Formula  Symmetry  Case  measured  Functional  Remark  Result
O7Sc2SnTi  Cm, monoclinic  -  -  RS-DDH  -  calculated direct band gap 6.865 eV
AgF3Na2  Immm, orthorhombic  -  -  PBEsol  -  calculated direct band gap 1.984 eV
B3P2Sb  P3m1, trigonal  +1.5% (0001) biaxial strain  -  sX-LDA  -  calculated direct band gap 1.682 eV
InVO4  Cmcm  -0.75% biaxial strain in the (100) plane  -  LDA  -  calculated direct band gap 3.048 eV
half-Heusler ZrNiGe  F-43m  -1.5% biaxial strain in the (001) plane  -  HSE06  -  calculated direct band gap 1.336 eV; ΔE vs. the undeformed cell 7.364 meV/atom; mean biaxial stress (tension positive) -4.751 GPa
Cl6Cs2InK  Fm-3m, cubic  -  -  PBEsol  -  calculated direct band gap 3.650 eV
Se6SnTiZr  R3, rhombohedral  -  -  r²SCAN+rVV10  -  calculated direct band gap 0.556 eV
AlB3N4  P-4m2, tetragonal  +2.4% (001) biaxial strain  -  B1WC  -  calculated direct band gap 4.460 eV
ZrIrSb  F-43m  -1.2% biaxial strain in the (001) plane  unstrained ZrIrSb (F-43m): smallest direct gap = 1.9 eV (powder, diffuse reflectance)  HSE03  -  calculated direct band gap 2.318 eV
Al4GaN5  Immm, orthorhombic  -1.5% uniaxial deformation along [010]  -  HSE06  -  calculated direct band gap 4.734 eV
HNbSe2  R3m, rhombohedral  same cell size and shape as NbS2H  -  HSE06+D3(BJ)  -  calculated direct band gap 2.030 eV
CsO4Se  P-1, triclinic  -  -  HSE06  -  calculated direct band gap 5.854 eV; Voigt–Reuss–Hill shear modulus 5.61 GPa; E_VRH 14.47 GPa; Poisson's ratio (Voigt–Reuss–Hill average) 0.289; isotropic aggregate VP 2.324 km/s; speed of sound (shear waves, polycrystal) 1.265 km/s
O3Te  Pnna, orthorhombic  -  -  LDA  -  calculated direct band gap 1.333 eV
Cd2HgMg2Te5  Imm2, orthorhombic  (100) biaxial strain, ε∥ = +1.6%, ε⊥ = 0  -  ωB97X  doubtful: the k-mesh, or the interpolation on it, may be too coarse  calculated direct band gap 6.139 eV
Al2PSb  R3m, rhombohedral  pressure: 1 GPa  -  r2SCAN  -  calculated direct band gap 0.933 eV
BNaO2  Cmc21, orthorhombic  +3% strain along [010], no Poisson relaxation  -  HSE06  -  calculated direct band gap 5.878 eV; ΔE vs. the undeformed cell 3.789 meV/atom; axial stress under uniaxial loading (tensile positive) 3.011 GPa